[DFT-HSE06] Sr2SeH2 (space group I4/mmm, no. 139), +6.75% shear strain between [110] and [001]: calculated band gap = 3.13 eV
[DFT-HSE06] La3Bi6Sb2As (space group C2/m, no. 12): calculated band gap = 0.00 eV
[DFT-r2SCAN] Mg2TaN3 (space group Cmc2_1, no. 36): calculated band gap = 3.42 eV
[DFT-HSE06] Sn3STe5 (space group P3m1, no. 156): calculated band gap = 0.00 eV
[AM05] YOBr (space group P4/nmm, no. 129), on the lattice of LaOBr: calculated band gap = 3.73 eV
[HSE12] NbPtSi (space group P63mc), on the lattice of HfPtSi: calculated band gap = 0.00 eV
[HISS] Ru2GaAl (space group Fm-3m, no. 225), on the lattice of Co2GaAl: calculated band gap = 0.00 eV
[DFT (LDA)] Sc2HfAlN (space group P4/mmm, no. 123), on the lattice of Sc2TiAlN: calculated band gap = 0.00 eV
[DFT-HSE06] BaAg2S2 (space group P-3m1, no. 164): calculated band gap = 1.96 eV
[DFT (LDA)] RuSi (space group F-43m, no. 216): calculated band gap = 0.32 eV [experiment: RuSi (P213): band gap 0.31 eV (activated resistivity)]
[rev-vdW-DF2] BaAu2SiSe2Te2 (space group C2, no. 5): calculated band gap = 0.95 eV
[revPBE0] Ge2N2O (space group Cmc2_1, no. 36), +2% uniaxial strain along [010]: calculated band gap = 5.22 eV
[vdW-DF-cx] MgZnIn4O8 (space group F-43m), -1.5% uniaxial strain along [111]: calculated band gap = 1.64 eV
[DFT-HSE06] hexagonal CrSi2, -1.2% uniaxial strain along [0001]: calculated band gap = 1.21 eV [experiment: unstrained CrSi2 (P6222): band gap 0.36 eV (single crystal, indirect, optical)]
[HISS] Ca3GeS4 (space group Pmm2, no. 25): calculated band gap = 1.80 eV
[optB88-vdW] RbI2 (space group I4/mmm, no. 139): calculated band gap = 1.22 eV